Calculated properties

Task: estimate the DFT-PBE result for L11 CuPt (space group R-3m).
Answer: D(E) averaged from about 0.2 eV below to about 0.2 eV above EF 0.435 states/eV per atom and average electron speed at the Fermi level 7.312 10⁵ m/s

Task: estimate the DFT-PBE result for Si2As3PO14 (space group P1) (remark: doubtful: it includes the strain energy of another functional's geometry).
Answer: ΔHf -1.55 eV/atom

Q: What does DFT-PBE give for Ca3BN3 (space group P4/mmm)?
A: The average volume per atom is 14.9 Å³ per atom.
Experiment gives Ca3BN3 (P4/mmm) a volume of 14.78 Å³/atom (diffraction).

Task: estimate the DFT-r2SCAN result for CGeNbSi (space group P3m1) (remark: doubtful: it includes the strain energy of another functional's geometry).
Answer: ΔHf 0.12 eV/atom

Task: estimate the r2SCAN+D3(BJ) result for MoS₃SeTa (space group P3m1).
Answer: cell length a 3.281 Å and lattice parameter c 12.40 Å

Task: estimate the PBE+D3(BJ) result for TiMo2ReS8 (space group Pmm2).
Answer: cell length a 3.187 Å, length of lattice vector b 11.66 Å and lattice parameter c 5.523 Å

Q: What does DFT-r2SCAN give for a neutral Ge-on-Pd antisite in Pt3PdGe2Si2 (space group Pm) (32-atom cell, from the pure elements) (remark: doubtful: it includes the strain energy of another functional's geometry)?
A: The energy of formation is 3.20 eV.

Task: estimate the revPBE result for ordered Hf₀.₂₅Zr₀.₇₅O₂ (space group P1) (remark: doubtful).
Answer: hole effective mass (harmonic mean over directions) 2.362 mₑ

Task: estimate the DFT-PBEsol result for the point defect Al_C in calcite CCaO₃ (space group R-3c) (25% Al doping).
Answer: total spin moment per cell 1 μ_B and largest on-site spin moment 0.192 μ_B

Q: What does DFT-PBE give for ordered Cd₀.₄Zn₀.₆Se₀.₄Te₀.₆ (space group R3m)?
A: The bulk modulus is 43 GPa.

Q: What does DFT-PBEsol give for the C₂TaTi(11-20) surface (space group R-3m) (7.7 Å thick film)?
A: The D(E) averaged from about 0.2 eV below to about 0.2 eV above EF is 0.362 states/eV per atom.

Q: What does SevenNet-l3i5 (machine-learned potential) give for HfO₆PbSrTi (space group I-4)?
A: The average volume per atom is 13.2 Å³ per atom.

Q: What does PBE+D3+U give for wurtzite OZn (space group P6₃mc)?
A: The calculated Eg is 1.41 eV.
In experiments on it, the band gap is 3.37 eV (powder, 10 K, photoluminescence).

Task: estimate the DFT-r2SCAN result for the Al₈Co₃(100) surface (space group C2/m) (8.0 Å thick film).
Answer: calculated Eg 0.00 eV

Q: What does revPBE+D3(BJ) give for a 2D sheet of CaH₂O₂ (space group P-3m1) (thickness of 2 layers)?
A: The ionization potential is 4.74 eV.

Task: estimate the PBE+D3 result for the ordered In₀.₅Al₀.₅As₀.₅Sb₀.₅(11-20) surface (space group R3m) (6.5 Å thick film) (remark: doubtful: it includes the strain energy of another functional's geometry).
Answer: surface energy σ 0.71 J m⁻²